Simulation summary

At the HSE06 level, orthorhombic URe$_{2}$ shows a N(E) within ~0.4 eV of E$_{F}$ of 0.957 states/eV per atom. At the WC level, TiSn3S4Te4 [C2] shows a N(E) within ~0.4 eV of E$_{F}$ of 0.426 states/eV per atom. At the HSE06+D3(BJ) level, Sr$_{3}$In$_{2}$O$_{4}$Te$_{2}$ [R$\bar{3}$m, No. 166] (at a pressure of 6 GPa) (remark: doubtful: it relaxed to a cell whose proportions differ from the given one's by over 8%) shows a N(E) within ~0.4 eV of E$_{F}$ of 0.167 states/eV per atom. According to PBEsol, HfCo$_{8}$ [I4/mmm, No. 139] (collinear AFM, moments changing sign from one (001) plane to the next) has a N(E) within ~0.4 eV of E$_{F}$ of 2.077 states/eV per atom, a maximum local spin moment of 0.390 μB and a ΔE vs. the FM-initialized calculation of 124.0 meV per Co atom. According to HISS, CaPdGa [P2$_{1}$/c, No. 14] has a N(E) within ~0.4 eV of E$_{F}$ of 0.286 states/eV per atom. According to LAK, Si2CGe [Cm] has a N(E) within ~0.4 eV of E$_{F}$ of 0.056 states/eV per atom. According to r2SCAN+SOC, Sc$_{2}$HfZr$_{2}$Co$_{2}$ [P1, No. 1] has a N(E) within ~0.4 eV of E$_{F}$ of 1.070 states/eV per atom. According to PBEsol, CoRu$_{5}$Sn$_{6}$ [C2/m, No. 12] (+2.4% biaxial strain parallel to (001), zero out-of-plane strain) has a N(E) within ~0.4 eV of E$_{F}$ of 1.115 states/eV per atom, a spin polarization near the Fermi level of -27.17 %, a maximum local spin moment of 1.278 μB, an energy relative to the unstrained structure of 20.98 meV/atom and an avg. in-plane stress (+ = tension) of 6.845 GPa. According to PBEsol+SOC, Mg$_{2}$In$_{3}$MnS$_{8}$ [R$\bar{3}$m, No. 166] (at a pressure of 1.5 GPa) has a N(E) within ~0.4 eV of E$_{F}$ of 0.152 states/eV per atom, a maximum local spin moment of 3.714 μB and a largest absolute orbital contribution to an atom's magnetic moment of 0.000 μB. According to HISS, FeCoSi [Pnma, No. 62] ((010) biaxial strain, ε = +2.4%) has a N(E) within ~0.4 eV of E$_{F}$ of 0.296 states/eV per atom, a spin polarization near the Fermi level of -30.85 % and a maximum local spin moment of 2.765 μB. According to r2SCAN, CoPt2Ni9 [P-3m1] (+1% biaxial strain in the (0001) plane, other dimensions held) has a N(E) within ~0.4 eV of E$_{F}$ of 0.905 states/eV per atom, a spin polarization near the Fermi level of -65.97 %, a maximum local spin moment of 2.022 μB, an energy relative to the unstrained structure of 3.567 meV/atom and an avg. in-plane stress (+ = tension) of 4.917 GPa. According to PBEsol, Fe$_{13}$Ni [Amm2, No. 38] ((100) biaxial strain, ε = +1.5%) (remark: doubtful) has a N(E) within ~0.4 eV of E$_{F}$ of 1.206 states/eV per atom, a spin polarization near the Fermi level of 4.62 %, a maximum local spin moment of 1.736 μB, an energy relative to the unstrained structure of 8.533 meV/atom and an avg. in-plane stress (+ = tension) of 8.636 GPa. At the HSE06 level, UCo$_{2}$Ni$_{2}$In [C222$_{1}$, No. 20] shows a N(E) within ~0.4 eV of E$_{F}$ of 0.479 states/eV per atom. According to LDA+SOC, Ta$_{2}$MoWSi$_{2}$C$_{6}$ [Cm, No. 8] ((001) biaxial strain, ε = +2.4%) has a N(E) within ~0.4 eV of E$_{F}$ of 0.453 states/eV per atom. At the LDA level, Ru$_{2}$Ir$_{9}$Co [P4/mmm, No. 123] ((001) biaxial strain, ε = +2.4%) shows a N(E) within ~0.4 eV of E$_{F}$ of 1.075 states/eV per atom and a spin polarization near the Fermi level of -0.01 %. According to r2SCAN, Fe$_{3}$Co$_{2}$PdNi$_{6}$ [Pmm2, No. 25] has a N(E) within ~0.4 eV of E$_{F}$ of 0.595 states/eV per atom, a spin polarization near the Fermi level of -54.60 % and a maximum local spin moment of 3.182 μB. At the r2SCAN level, NbSi2C3 [P3m1] (at 6 GPa) shows a N(E) within ~0.4 eV of E$_{F}$ of 0.203 states/eV per atom. According to r2SCAN, TiNbMoCu [Pmmm, No. 47] has a N(E) within ~0.4 eV of E$_{F}$ of 0.834 states/eV per atom. According to AM05, TaHf$_{7}$N$_{4}$ [P3m1, No. 156] ((0001) biaxial strain, ε = +0.8%) has a N(E) within ~0.4 eV of E$_{F}$ of 0.594 states/eV per atom. According to r2SCAN, Ca$_{3}$Ni$_{8}$In [R3m, No. 160] (at a pressure of 10 GPa) has a N(E) within ~0.4 eV of E$_{F}$ of 0.720 states/eV per atom. At the r2SCAN level, Bi2Ir2O7 [Fd-3m] (-1.6% uniaxial strain along [111]) shows a N(E) within ~0.4 eV of E$_{F}$ of 0.331 states/eV per atom, an energy relative to the unstrained structure of 2.457 meV/atom and a σ (uniaxial, tension positive) of -3.811 GPa. At the LDA level, MoNi$_{9}$Bi$_{2}$ [P4/mmm, No. 123] shows a N(E) within ~0.4 eV of E$_{F}$ of 0.938 states/eV per atom. At the PBEsol level, Sn$_{5}$Si$_{4}$C$_{3}$ [Pm, No. 6] (in the Ge$_{5}$Si$_{4}$C$_{3}$ lattice) shows a N(E) within ~0.4 eV of E$_{F}$ of 0.171 states/eV per atom. At the PBEsol level, Sr$_{2}$NiO$_{4}$ [I4/mmm, No. 139] (collinear AFM, moments changing sign from one (110) plane to the next) shows a N(E) within ~0.4 eV of E$_{F}$ of 1.133 states/eV per atom, a maximum local spin moment of 0.000 μB and a total energy relative to the FM-initialised calculation of 25.72 meV per Ni atom. At the PBEsol level, Ti$_{3}$MoAl$_{2}$ [Cmmm, No. 65] ((100) biaxial strain, ε = +1.5%) shows a N(E) within ~0.4 eV of E$_{F}$ of 0.635 states/eV per atom, an energy relative to the unstrained structure of 5.524 meV/atom and an avg. in-plane stress (+ = tension) of 3.983 GPa. At the PBEsol level, Mo16AgAu [C2/m] shows a N(E) within ~0.4 eV of E$_{F}$ of 0.861 states/eV per atom. At the r2SCAN level, Co [Cmcm, No. 63] (FM) shows a N(E) within ~0.4 eV of E$_{F}$ of 0.783 states/eV per atom, a spin polarization near the Fermi level of -67.27 % and a maximum local spin moment of 1.928 μB. Measurements on Co (P63/mmc) find an ordered moment of 1.71 μB (powder, for Co). At the optPBE-vdW level, HfZr$_{2}$Zn$_{3}$ [I4/mmm, No. 139] (I4/mmm atomic arrangement with 56% mixed pairs) shows a N(E) within ~0.4 eV of E$_{F}$ of 0.502 states/eV per atom. At the LDA level, ordered TiMo$_{0.5}$W$_{0.5}$Ag$_{3}$Al$_{3}$ [Fmmm, No. 69] (+1.2% uniaxial strain along [010]) shows a N(E) within ~0.4 eV of E$_{F}$ of 0.701 states/eV per atom. At the LDA level, Au$_{2}$CdGeTe$_{4}$ [Amm2, No. 38] shows a N(E) within ~0.4 eV of E$_{F}$ of 0.457 states/eV per atom. At the r2SCAN level, Mo$_{4}$Cr$_{3}$WMn$_{4}$Ga$_{4}$ [P$\bar{4}$3m, No. 215] (remark: doubtful) shows a N(E) within ~0.4 eV of E$_{F}$ of 0.623 states/eV per atom, a spin polarization near the Fermi level of 23.59 % and a maximum local spin moment of 3.491 μB. At the PBEsol level, Ag3Cu3Pt [Cmcm] (+1% biaxial strain in the (100) plane) shows a N(E) within ~0.4 eV of E$_{F}$ of 0.304 states/eV per atom, an energy relative to the unstrained structure of 1.559 meV/atom and an avg. in-plane stress (+ = tension) of 1.634 GPa.